First-principles data

Calculations on AlB2-type hafnium diboride (+1.5% shear strain between [1-100] and [11-20]) with DFT (PBEsol) yield a density of electronic states g(E) within roughly 0.2 eV on either side of the Fermi level of 0.099 states/eV per atom, a direction-averaged Drude plasma frequency of 4.637 eV, a mean ρ0 × λ over crystal directions of 22.41 10⁻¹⁶ Ω m², a strain energy of 1.853 meV atom⁻¹ and a σ_shear of 4.118 GPa. With r2SCAN meta-GGA, we obtain for NiAs-type scandium monotelluride (+2.4% uniaxial strain along [0001], other dimensions held) a density of electronic states g(E) within roughly 0.2 eV on either side of the Fermi level of 0.736 states/eV per atom, a mean magnitude of the group velocity on the Fermi surface of 3.536 10⁵ m/s, a direction-averaged Drude plasma frequency of 3.083 eV, a Drude ħω_p (ab-plane component) of 2.672 eV, an unscreened plasma frequency along c of 3.774 eV and a mean ρ0 × λ over crystal directions of 19.71 10⁻¹⁶ Ω m². Calculations on hR3-calcium disilicide with SCAN yield a density of electronic states g(E) within roughly 0.2 eV on either side of the Fermi level of 0.226 states/eV per atom and a mean magnitude of the group velocity on the Fermi surface of 3.913 10⁵ m/s. Calculations on TiGa2 [I4/mmm, #139] (on the lattice of TiAl2) with DFT (PBEsol) yield a density of electronic states g(E) within roughly 0.2 eV on either side of the Fermi level of 0.482 states/eV per atom, a mean magnitude of the group velocity on the Fermi surface of 4.607 10⁵ m/s, a direction-averaged Drude plasma frequency of 4.801 eV, a Drude ħω_p (ab-plane component) of 5.081 eV, an unscreened plasma frequency along c of 4.185 eV and a mean ρ0 × λ over crystal directions of 12.79 10⁻¹⁶ Ω m². With DFT (PBEsol), we obtain for tantalum disilicide [P6_222, #180] (on the lattice of CrSi2) a density of electronic states g(E) within roughly 0.2 eV on either side of the Fermi level of 0.355 states/eV per atom. Calculations on CaZn2Sb2 [P-3m1, #164] (-1.5% biaxial strain in the (0001) plane, other dimensions held) with DFT-LDA yield a density of electronic states g(E) within roughly 0.2 eV on either side of the Fermi level of 0.025 states/eV per atom, a strain energy of 4.621 meV atom⁻¹ and an average in-plane stress (tensile positive) of -2.176 GPa. With DFT-LDA, we obtain for Ni3Ge [Pm-3m, #221] (on the lattice of Ni3Sn) (remark: doubtful: the average over energy may be far from the value at the Fermi level itself, and can even change the other way) a density of electronic states g(E) within roughly 0.2 eV on either side of the Fermi level of 0.664 states/eV per atom. Calculations on HfNbN [P3m1] with DFT (PBE) yield a density of electronic states g(E) within roughly 0.2 eV on either side of the Fermi level of 0.234 states/eV per atom and a mean magnitude of the group velocity on the Fermi surface of 3.633 10⁵ m/s. With r2SCAN meta-GGA, we obtain for rock salt zirconium mononitride [Fm-3m, #225] (-1.5% biaxial strain in the (001) plane) a density of electronic states g(E) within roughly 0.2 eV on either side of the Fermi level of 0.315 states/eV per atom, a mean magnitude of the group velocity on the Fermi surface of 10.57 10⁵ m/s, a direction-averaged Drude plasma frequency of 9.103 eV, a Drude ħω_p (ab-plane component) of 9.176 eV, an unscreened plasma frequency along c of 8.955 eV and a mean ρ0 × λ over crystal directions of 6.539 10⁻¹⁶ Ω m². In experiments on ZrN (Fm-3m), the plasma energy is 7.66 eV (film, 295 K, Drude-Lorentz fit to published optical spectra) and the plasma energy is 8.07 eV (film, 295 K, Drude-Lorentz fit to published optical spectra). With r2SCAN meta-GGA, we obtain for Hf2Ge [I4/mcm, #140] (+0.75% biaxial strain in the (001) plane) a density of electronic states g(E) within roughly 0.2 eV on either side of the Fermi level of 0.358 states/eV per atom, a strain energy of 2.118 meV atom⁻¹ and an average in-plane stress (tensile positive) of 2.165 GPa. With DFT (PBEsol), we obtain for B20 rhenium monosilicide a density of electronic states g(E) within roughly 0.2 eV on either side of the Fermi level of 0.647 states/eV per atom, a polycrystalline shear modulus in the Voigt-Reuss-Hill approximation of 105.5 GPa, a Young's modulus (Voigt–Reuss–Hill average) of 280.4 GPa, a stiffness matrix element C11 of 351.5 GPa, a stiffness matrix element C12 of 235.2 GPa and a stiffness matrix element C44 of 157.0 GPa. With DFT (PBEsol), we obtain for δ′-NbN [P63/mmc] a density of electronic states g(E) within roughly 0.2 eV on either side of the Fermi level of 0.200 states/eV per atom, a mean magnitude of the group velocity on the Fermi surface of 4.770 10⁵ m/s, a direction-averaged Drude plasma frequency of 3.474 eV, a Drude ħω_p (ab-plane component) of 3.245 eV, an unscreened plasma frequency along c of 3.892 eV and a mean ρ0 × λ over crystal directions of 20.70 10⁻¹⁶ Ω m². Measurements on NbN (Fm-3m) find a plasma energy of 8.89 eV (film, Drude-Lorentz fit to a published dielectric function), a plasma energy of 7.17 eV (film, 295 K, Drude-Lorentz fit to published optical spectra) and a plasma energy of 9.15 eV (film, Drude-Lorentz fit to a published dielectric function).